Simulation summary

* Na2ZrSeO6 in R-3, #148, (0001) plane strained biaxially by +2%: PBEsol atomic volume 11 Å^3/atom
* Cd3Be3SSe5 in Cm, #8: r²SCAN directionally averaged hole effective mass (harmonic mean) 0.482 m₀
* K2AgRhCl6 in Fm-3m, #225: PET-OMAD-S (machine-learned potential) VRH shear modulus G 11.64 GPa, Hill Young's modulus EH 31.73 GPa, stiffness matrix element C11 64.70 GPa, stiffness matrix element C12 25.86 GPa, stiffness matrix element C44 8.15 GPa, isotropic Poisson ratio (VRH) 0.364
* double perovskite Ba2NiMoO6: PBEsol maximum site-projected spin moment 1.594 Bohr magnetons, median photon energy of the optical transitions 4.575 eV [lab value: ordered moment 2.04 μB (for Ni, neutron powder diffraction)]
* MnAg2Sn in Fm-3m: LDA atomic volume 17 Å^3/atom
* LiNbO3-type TiMnO3: LDA (remark: not the ground state) net spin moment 1.0 μ_B/atom
* Ti4CoAg in P4/mmm, #123: PBEsol+SOC net spin moment 0.1 μ_B/atom
* C14H10 in P21: SOGGA directionally averaged hole effective mass (harmonic mean) 2.260 m₀
* hexagonal cerium(III) oxide, (11-20) plane strained biaxially by -4.5%: HSE06 maximum site-projected spin moment 0.972 Bohr magnetons
* Pd8Mn in I4/mmm, #139, (001)-layered antiferromagnetic order: HSE06 net spin moment 0.0 μ_B/atom
* Ir5NiSe8 in F-43m, #216: MACE-MPA-0 (machine-learned potential) lowest zone-centre optic mode frequency (negative when imaginary) 70.36 cm⁻¹
* Mg6FeS6O2 in I4/mmm, #139: HSE03 net spin moment 0.1 μ_B/atom
* CaMoS4 in I41/a, #88: PET-MAD-S 1.6 (machine-learned potential) (remark: without LO-TO splitting) highest optical phonon frequency at Γ 484 cm⁻¹
* MgCo2Sn in P4/mmm: MACE-MPA-0 (machine-learned potential) lowest zone-centre optic mode frequency (negative when imaginary) 122.8 cm⁻¹
* AgAuSn8 in C222: PBEsol atomic volume 25 Å^3/atom
* Sr7Bi3O2 in I4/mmm, #139: HSE06 atomic volume 30 Å^3/atom
* ditungsten boride in I4/mcm, #140: HSE06 atomic volume 12 Å^3/atom [lab value: volume 12.26 Å³/atom (diffraction)]
* HfIrSi5 in P4/mmm: PBEsol (remark: without LO-TO splitting) highest optical phonon frequency at Γ 341 cm⁻¹
* PbMg2SeTe2 in Cm: WC conduction-band effective mass 0.59 m₀
* In7PAs4Sb2 in R3m, #160, (10-10) plane strained biaxially by +3%: PBEsol theoretical VBM–CBM gap 0.0 eV
* W4Nb3ReSn4 in Amm2, #38: r²SCAN atomic volume 19 Å^3/atom
* HgInTeI in P3m1, #156: LDA directionally averaged hole effective mass (harmonic mean) 0.239 m₀
* Cs2InSb in P21/m, #11, ε_[010] = +1%, uniaxial: r²SCAN atomic volume 50 Å^3/atom
* In2GaAl2BAs6 in P1, #1, P1 ordered phase, 60% dissimilar pairs: PET-OMAD-S+D3(BJ) (machine-learned potential) longitudinal sound speed in the polycrystalline material 4.791 km s⁻¹, transverse sound velocity vt of the polycrystalline aggregate 2.614 km s⁻¹, Debye temperature ΘD from the average sound velocity 309.6 K
* Sc2TaCo in Imm2, -1% biaxial strain in the (010) plane: r2SCAN-L DOS within ~0.2 eV of EF 0.839 states/eV per atom, Fermi-surface average of vF 2.670 10⁵ m/s
* ScInSe3 in R3m, #160, keeping the YInSe3 lattice: SG4 theoretical VBM–CBM gap 0.6 eV
* C14N2H6SeS in P1: HSE06+D3(BJ) atomic volume 11 Å^3/atom
* Tl2SnF2Cl4 in C2/m, #12, +2% biaxial (001) strain at constant perpendicular cell length: r2SCAN+rVV10 directionally averaged hole effective mass (harmonic mean) 0.811 m₀, E(ε) − E(0) 1.384 meV per atom, mean in-plane stress (negative in compression) 0.717 GPa
* HfInS2 in R-3m, #166: MACE-MPA-0 (machine-learned potential) VRH shear modulus G 13.88 GPa, Hill Young's modulus EH 34.16 GPa, stiffness matrix element C11 92.11 GPa, stiffness matrix element C12 30.40 GPa, stiffness matrix element C13 -4.64 GPa, stiffness matrix element C33 22.55 GPa
* C10H6P4O4 in Fmmm, #69: r²SCAN (remark: doubtful: it includes the strain energy of another functional's geometry) formation energy per atom -0.2 eV per atom
* CrSiO3 in Pmma, #51, ↑↑↓ spin order: vdW-DF2 net spin moment 0.3 μ_B/atom
* SbP5 in Cm, #8, (001) plane strained biaxially by -1.5%: rev-vdW-DF2 atomic volume 20 Å^3/atom